First-principles data

Crystal	Space group	Case	Theory	Calculated smallest direct gap [eV]	observed
B6N5P	Cm	-1% biaxial strain in the (010) plane	AM05	2.174	-
strontium hydride chloride (SrHCl)	P4/nmm	-	DFT (LDA)	3.734	-
PtGeO2	P4mm	-	PBE0@PBE	2.535	-
magnesium chloride (MgCl2)	P42/mnm	-	GW (G0W0 from LDA)	7.101	MgCl2 (R-3m): band gap = 9.2 eV
zinc-blende SiGe	F-43m	under 2 GPa	GW (G0W0 from PBEsol)	2.759	-
Al6P5As	Pmm2	same cell size and shape as Ga6P5As	HSE06@PBE	2.142	-
HfSnS3O	Cm	uniaxial strain ∥ [010]: +1.2%	GLLB-SC	1.535	-
Sr3MgNb2O9	P-3m1	on the lattice of Ba3MgNb2O9	LDA (VWN)	2.825	-
zirconium titanate (ZrTiO4)	Cmmm	uniaxial strain ∥ [001]: -1.5%	DFT-PBE	2.329	unstrained ZrTiO4 (alloy, Pbcn): band gap = 3.65 eV (diffuse reflectance at room temperature)
Bi4SSe3I4	Pm	-	DFT (LDA)	1.407	-
disilicon dinitride oxide (Si2N2O)	Cmc21	-1.5% (010) biaxial strain	DFT-r2SCAN	5.697	-
α-bismuth trifluoride	-	-	DFT (LDA)	4.188	-
InGaAlAs3	Pmm2	-0.75% uniaxial strain along [001]	r²SCAN+D3(BJ)	1.008	-
Ga3PO7	R3m	-	DFT-HSE06	5.395	-
ZrTi3O8	Cm	at 10 GPa	DFT-r2SCAN	3.606	-
SrMg2Bi2	P-3m1	uniaxial strain ∥ [11-20]: -1.2%	PBE0@PBE	1.745	-
Sn2S3Se	P3m1	-	GW (G0W0 from PBE)	1.660	-
Ag2BiO3	Pc	+2.25% shear strain between [100] and [010]	mBJ	1.221	Ag2BiO3 (Pnn2): optical gap = 1.25 eV (roughly, at an unstated temperature, by spectroscopic ellipsometry, on a polycrystal)
wurtzite aluminum antimonide	-	under 0.5 GPa	GW (G0W0 from PBE)	1.595	AlSb (F-43m) at ambient pressure: smallest direct gap = 2.21 eV (298 K)
wurtzite aluminum arsenide	-	+3% (0001) biaxial strain	PBE0@PBE	2.420	unstrained AlAs (zincblende, F-43m): smallest direct gap = 2.95 eV (300 K)
hafnium titanate (HfTiO4)	C2/m	+2.4% (001) biaxial strain, out-of-plane dimension fixed	DFT-PBEsol	2.857	-
1:2 ordered perovskite barium magnesium niobate	-	uniaxial strain ∥ [0001]: -1.2%	DFT (LDA)	2.876	-
Ge2SnSiO8	Immm	-2.4% biaxial strain in the (010) plane	PBE0@PBE	5.104	-
ZnSnPbCl6	P312	-	DFT-PBE	1.611	-